DFT results

We ran PW91 on the (11-20) surface plane of W$_{6}$Mo [R-3, no. 148] (6.0 Å thick film) and found that its density of electronic states g(E) within roughly 0.2 eV on either side of the Fermi level is 1.022 states/eV per atom.
We ran WC on the (0001) surface plane of CoTiO$_{3}$ [R-3, no. 148] (4.6 Å thick film) and found that its work function φ is 5.43 eV.
We ran HSEsol on B20 CoSi and found that its calculated E$_{g}$ is 0.00 eV.
We ran LDA on the (10-10) surface plane of MnFeTe$_{2}$ [P-3m1, no. 164] (14.4 Å thick film) and found that its work function φ is 4.88 eV.
When the (010) surface plane of SiO$_{2}$ [Cc, no. 9] (4.4 Å thick film) is calculated with HSE06@PBE, the ionization potential (IP) is 9.67 eV. In experiments on SiO2 (amorphous), the ionisation energy is 9.4 eV.
When the (100) surface plane of ZrVSi$_{2}$ [Pmn2$_{1}$, no. 31] (7.3 Å thick film) is calculated with PET-OMat-S (machine-learned potential), the surface energy is 1.76 J m⁻².
When a nanosheet of MoSeS is calculated with LDA, the ΔH$_{f}$ is -0.89 eV atom⁻¹.
When RuNiGe$_{2}$ [P2$_{1}$, no. 4] is calculated with PET-OMat-S (machine-learned potential), the volume is 13.8 Å³/atom.
When a nanosheet of HfNbSe$_{4}$ [P2/m, no. 10] (1L nanosheet) is calculated with PBE (remark: doubtful: it includes the strain energy of another functional's geometry), the ΔH$_{f}$ is -1.05 eV atom⁻¹.
When a neutral missing O atom ($\mathrm{v_{O}}$) (4-fold site) in Ba$_{2}$CaWO$_{6}$ [I4/m, no. 87] (supercell size: 30 atoms) is calculated with LDA, the largest atomic shift in the host crystal is 0.269 Å.
When Sb$_{2}$Se$_{2}$Te [R-3m, no. 166] is calculated with r²SCAN+D4, the volume is 29.0 Å³/atom. When Sb2Se2Te (R3m) is measured, the volume is 28.79 Å³/atom (diffraction).
We ran PBE on a sheet of Ge4TeS3 and found that its mixing enthalpy ΔH$_{mix}$ with respect to GeS and GeTe in the same 2D structure is 25.98 meV per atom.
When a neutral missing O atom ($\mathrm{v_{O}}$) (site 4 of 8) in Ti$_{3}$GeO$_{8}$ [Cm, no. 8] (36-atom simulation cell, with respect to the elemental phases) is calculated with PBEsol, the E$_{form}$ is 4.18 eV.
When a sheet of 1T-CrTe2 [P-3m1] (4 layers) is calculated with LDA, the density of electronic states g(E) within roughly 0.2 eV on either side of the Fermi level is 0.597 states/eV per atom, the spin polarization P close to the Fermi level is 57.90 % and the maximum local spin moment is 2.571 μ_B.
When the (11-20) surface of Si5C [P3m1] (3.6 Å film) is calculated with PBEsol, the CBM depth below vacuum is 4.34 eV.
We ran optB88-vdW on a neutral missing Hg atom ($\mathrm{v_{Hg}}$) (site 1 of 2) in ordered Hg$_{0.5}$Zn$_{0.5}$S [R3m, no. 160] (32-atom simulation cell, with respect to the elemental phases) (remark: doubtful: it includes the strain energy of another functional's geometry) and found that its E$_{form}$ is 2.03 eV.
When K$_{3}$NaSe$_{2}$O$_{6}$ [P-3, no. 147] is calculated with PBEsol, the hole effective mass m$_{h}$* harmonically averaged over directions is 2.035 m_e, the G$_{Hill}$ is 14.07 GPa, the E$_{Hill}$ is 36.50 GPa, the single-crystal elastic constant C11 is 59.35 GPa, the single-crystal elastic constant C12 is 26.26 GPa and the single-crystal elastic constant C13 is 12.23 GPa.
When TaW$_{2}$Mo$_{2}$ [C2/m, no. 12] is calculated with r2SCAN, the volume is 16.2 Å³/atom.
We ran PBE on a (100) slab of CoAl (thickness t ≈ 8 Å (ordered-cell indices)) and found that its density of electronic states g(E) within roughly 0.2 eV on either side of the Fermi level is 0.996 states/eV per atom, its spin polarization P close to the Fermi level is -33.92 % and its maximum local spin moment is 1.122 μ_B.
When Ge substituting for P ($\mathrm{Ge_{P}}$) in hexagonal Li$_{3}$P (doped with 5.56% germanium and biaxially strained by +2% in the (0001) plane) is calculated with HSE06+D3(BJ), the calculated largest E$_{g}$ near the Fermi energy is 0.492 eV, the calculated E$_{LUMO}$ − E$_{HOMO}$ is 0.406 eV and the maximum local spin moment is 0.227 μ_B.
When the (11-20) surface plane of Ga$_{3}$As$_{2}$Sb [P3m1, no. 156] (4.1 Å thick film) is calculated with PBE+D3(BJ), the ionization potential (IP) is 5.04 eV.
We ran PBE on ordered In$_{0.5}$Ga$_{0.5}$N [P-4m2, no. 115] ((001) biaxial strain, ε$_{∥}$ = -2%) and found that its unit cell dimension a is 3.312 Å and its length of lattice vector c is 4.943 Å.
When a nanosheet of MoSeTe [Cm, no. 8] (1L nanosheet) is calculated with r²SCAN+rVV10, the CBM depth below vacuum is 3.72 eV.
We ran PBE on AgCuS [Cmcm, no. 63] and found that its ΔH$_{f}$ is -0.11 eV atom⁻¹.
We ran PBEsol on Ge substituting for Al in Ti3Al [P63/mmc] (1 in 6) and found that its ΔE$_{sub}$ is -0.76 eV.
We ran PBEsol on a neutral N vacancy (site 3 of 3) in Lu3In2N5 [C2/m] (30-atom cell) and found that its calculated largest E$_{g}$ near the Fermi energy is 0.663 eV and its calculated E$_{LUMO}$ − E$_{HOMO}$ is 0.000 eV.
When a sheet of SnSTe [P3m1] (4 layers) is calculated with rev-vdW-DF2, the work function φ is 5.06 eV.
We ran PBE on a (100) slab of NiSi (approximately 8 Å thick) and found that its density of electronic states g(E) within roughly 0.2 eV on either side of the Fermi level is 0.556 states/eV per atom.
We ran PBE on the (11-20) surface plane of NiAs-type PtSb (6.3 Å thick film) and found that its work function φ is 4.73 eV.
We ran SevenNet-l3i5+D3(BJ) (machine-learned potential) on a neutral missing Mo atom ($\mathrm{v_{Mo}}$) (next to 2 S and 4 Se) in WMoS$_{2}$Se$_{2}$ [Pm, no. 6] (24-atom simulation cell, with respect to the elemental phases) and found that its E$_{form}$ is 4.01 eV.
We ran PBE on the (110) surface plane of CoPtAl$_{2}$ [P4/mmm, no. 123] (4.2 Å thick film) and found that its surface energy is 1.56 J m⁻².
When a neutral Si vacancy (site 2 of 4) in GeSi4 [Imma] (30-atom cell) is calculated with LDA, the calculated E$_{LUMO}$ − E$_{HOMO}$ is 0.000 eV.